DFT results

Crystal; Symmetry; Case; Theory; Remark; Result; lab value
Y4Co3IO14; R-3m; -; r2SCAN+U; -; "calculated density 5.71 g cm⁻³; energy relative to competing phases 74 meV/atom"; -
Mn4Nb3ZrSb4; #215; -; PBEsol; -; "shear modulus 69 GPa; Young modulus 178 GPa"; -
Ca2C2O6; #12; -; r2SCAN; -; ΔHf -1.92 eV/atom; CaCO3 (calcite, R-3c): formation enthalpy -1206.9 kJ/mol (298 K)
ZrScY2O5N; #1; -; r2SCAN; -; average volume per atom 13.2 A^3/atom; -
Ir2CuO6; #136; -; r2SCAN+U+rVV10; -; magnetic moment per atom 0.00 μ_B/atom; -
KSb; P21/c; -; LAK; -; ΔHf -0.56 eV/atom; formation enthalpy -83 kJ/mol (298 K, thermochemical tables)
Sn2AgCs; #227; (210) surface; r2SCAN; perhaps lowered by a distortion; surface formation energy 0.32 J m-2; -
Ru3La2Ge; #166; -; PBEsol; -; ΔHf -0.35 eV/atom; -
In3Y2N5; #166; -; r2SCAN; -; ΔHf -0.74 eV/atom; -
AlNaO2; #122; -; the relaxation of a second structure type (r2SCAN+rVV10); -; "DFT Eg(α-NaFeO2 type) − Eg(original phase) 1.06 eV; volume change on transformation to the α-NaFeO2-type structure -22.3 %"; -
CoGa2VTe6; P3m1; -; r2SCAN+rVV10; -; "calculated density 6.03 g cm⁻³; energy of cohesion 3.42 eV/atom; DOS at EF 0.177 per eV per atom"; -
ScMgRbF6; #74; NSP calculation; r2SCAN+rVV10; -; average volume per atom 15.8 A^3/atom; -
P2O5; I-4; -; r2SCAN; -; magnetic moment per atom 0.00 μ_B/atom; -
MgB8H6; #12; -; r2SCAN; -; bulk modulus K 26 GPa; -
Ru2Nd4O9; #81; -; r2SCAN; -; "calculated density 7.02 g cm⁻³; energy relative to competing phases 101 meV/atom"; -
Sc3WN5; P-1; -; r2SCAN; -; ΔHf -1.59 eV/atom; -